compound  symmetry  system  functional  remark  result  experimental value
face-centered cubic nickel  -  -  LDA  -  magnetization M 0.60 Bohr magnetons per atom  saturation moment per atom 0.6 μB (bulk value)
Tl2IBr  P4/mmm  -  SevenNet-0 (machine-learned potential)  -  mean atomic volume 41.9 A^3/atom  -
lithium tellurite (Li₂TeO₃)  Cc  +1% (100) biaxial strain, out-of-plane dimension fixed  mBJ  doubtful  hole effective mass m_h* harmonically averaged over directions 2.371 m₀  -
Ba₃Ti₄Mn₂O₁₅  C2/m  -  PBE+U  -  magnetization M 0.00 Bohr magnetons per atom  -
Ga₂PAs  Cm  -  PBE  -  shortest As–X distance (X in the first shell) 2.466 angstrom; longest As bond length in the first coordination shell 2.486 angstrom  -
WTeO6  P4/mbm  -  PBE  -  m_e* 0.42 m₀  -
NiAs-type PtSb  P6₃/mmc  ε_biax = -2% in the (112̄0) plane  PBE  without LO-TO splitting  highest Γ-point phonon frequency 196 1/cm  -
LaYAl₂O₆  R32  +1.6% (0001) biaxial strain, out-of-plane dimension fixed  HSE06@PBE  -  theoretical E_gap 6.73 eV  -
vanadium mononitride (VN)  P6₃/mmc  -  PBEsol  -  mean atomic volume 8.4 A^3/atom  VN (Fm-3m): volume 8.82 Å³/atom (293 K, diffraction)
LiPd₂As  Fm3̄m  -  PBE  -  ρ 8.402 g/cc; nearest-neighbor distance averaged over all atoms 2.664 angstrom; unit cell dimension a 6.153 angstrom; average distance from the As site to its 8 nearest neighbors 2.664 angstrom  -
Ta₂NbMoC₄  Cm  -  PET-OMAD-S (machine-learned potential)  -  formation enthalpy -0.48 eV atom⁻¹  -
Cu₂InGaSe₄  I4̄  ε_biax = -2% in the (001) plane  PBE  -  unit cell dimension a 5.658 angstrom; c 11.85 angstrom; ρ 5.494 g/cc; nearest-neighbor distance averaged over all atoms 2.460 angstrom; shortest In–X distance (X in the first shell) 2.631 angstrom; longest In bond length in the first coordination shell 2.631 angstrom  -
thortveitite-type indium germanate  -  ε_[001] = -1.2%, uniaxial  PBEsol  -  mean atomic volume 13.0 A^3/atom  unstrained In2Ge2O7 (C2/m): volume 12.73 Å³/atom (300 K, diffraction)
titanium(II) sulfide (TiS)  P6₃/mmc  -  PET-OMat-S (machine-learned potential)  -  mean atomic volume 14.8 A^3/atom  volume 15.18 Å³/atom (diffraction)
Pt₂PdNiSi₄  Pm  +2.4% (100) biaxial strain, out-of-plane dimension fixed  PBE  -  nearest-neighbor distance averaged over all atoms 2.422 angstrom; shortest Si–X distance (X in the first shell) 2.385 angstrom; longest Si bond length in the first coordination shell 2.940 angstrom  -
Cu₂FeH₆  Fm3̄m  -  r2SCAN  -  mean atomic volume 6.3 A^3/atom  -
InGaPSb  Cm  -  r²SCAN+rVV10  doubtful  D(E) averaged from about 0.2 eV below to about 0.2 eV above E_F 0.039 states/eV per atom  -
nickel indium sulfide thiospinel  -  -  r2SCAN  -  magnetization M 0.29 Bohr magnetons per atom  -
Ba₂SrTi₃O₉  Cmmm  -  CHGNet 0.3.0 (machine-learned potential)  -  mean atomic volume 12.8 A^3/atom  -
L10 titanium aluminide  -  -  EAM (force field)  -  mean atomic volume 16.7 A^3/atom  -
NaNiSe₂  C2/c  ε_biax = -2% in the (001) plane  PBEsol  -  D(E) averaged from about 0.2 eV below to about 0.2 eV above E_F 0.596 states/eV per atom; elastic strain energy 3.543 meV per atom; ⟨σ_∥⟩ (tension positive) -1.411 GPa  -
YRh₃C  Pm3̄m  ε_[111] = +1.5%, uniaxial  r²SCAN+D3(BJ)  -  mean atomic volume 14.2 A^3/atom  -
gold monobromide (AuBr)  -  two-dimensional (2D) nanosheet  PBEsol  -  lattice constant b 5.880 angstrom; thickness excluding van der Waals radii 4.047 angstrom  -
Sn2Si4C3Ge3  P3m1  +3.6% biaxial strain in the (0001) plane, other dimensions held  rev-vdW-DF2  doubtful  elastic strain energy 23.77 meV per atom; ⟨σ_∥⟩ (tension positive) 6.138 GPa  -
rock-salt quicklime  -  at 6 GPa  GW (G0W0 from PBE)  -  theoretical lowest direct bandgap 6.374 eV  CaO (NaCl structure, Fm-3m) at ambient pressure: smallest direct gap 6.88 eV (2 K, at X)
ZrTiH₂  Pmmm  -  PBE  -  longest Ti bond length in the first coordination shell 1.891 angstrom  -
CuAu  P4/mmm  lattice parameters set to CuIn values  PET-MAD-S 1.6 (machine-learned potential)  without LO-TO splitting  highest Γ-point phonon frequency 116 1/cm  -
WMo₃S₈  P6̄m2  ε_biax = -2% in the (0001) plane  HSE06@PBE  -  theoretical E_gap 1.31 eV  -
Hg₂SeTe  P4̄m2  -  PBE  -  mean atomic volume 33.8 A^3/atom  -
Ag₂CuAl  P3m1  ε_[112̄0] = -1.6%, uniaxial  PBEsol  -  average Poisson strain 0.501 %  -
KNaZn₂F₆  Fm3̄m  at 6 GPa  PBE  -  theoretical E_gap 3.55 eV  -
Ti2CSi  R-3m  +0.75% biaxial strain in the (10-10) plane  PBEsol  -  unit cell dimension a 3.019 angstrom; c 19.43 angstrom; ρ 4.384 g/cc; nearest-neighbor distance averaged over all atoms 2.249 angstrom; shortest C–X distance (X in the first shell) 2.096 angstrom; longest C bond length in the first coordination shell 2.106 angstrom  -